- rhombohedral Cd3Pd4 (R-3): PBEsol average volume per atom 16.2 Å³ per atom
- rhombohedral Mn3CdSe2Te2 (R3m), at 2 GPa: PBEsol (remark: not the ground state) average volume per atom 26.9 Å³ per atom
- tetragonal AlCuBr4 (I-4): r2SCAN-L average volume per atom 28.9 Å³ per atom; vs measured: AlCuBr4 (P-42c): volume = 29.04 Å³/atom (293 K, diffraction)
- zircon VScO4, -1.2% uniaxial strain along [001]: HSE06 average volume per atom 11.7 Å³ per atom; vs measured: unstrained VScO4 (I41/amd): volume = 11.79 Å³/atom (296 K, diffraction)
- monoclinic Hf3Si3N8 (C2): PET-OMAD-S+D3(BJ) (machine-learned potential) average volume per atom 11.3 Å³ per atom
- trigonal PtLaSbO6 (P312), -0.8% biaxial strain in the (10-10) plane: PBEsol average volume per atom 13.7 Å³ per atom
- Pb3ZnS2Se2 (P3m1): MACE-MPA-0 (machine-learned potential) average volume per atom 32.7 Å³ per atom
- tetragonal HgNiPt4 (P4/mmm): PBEsol average volume per atom 15.0 Å³ per atom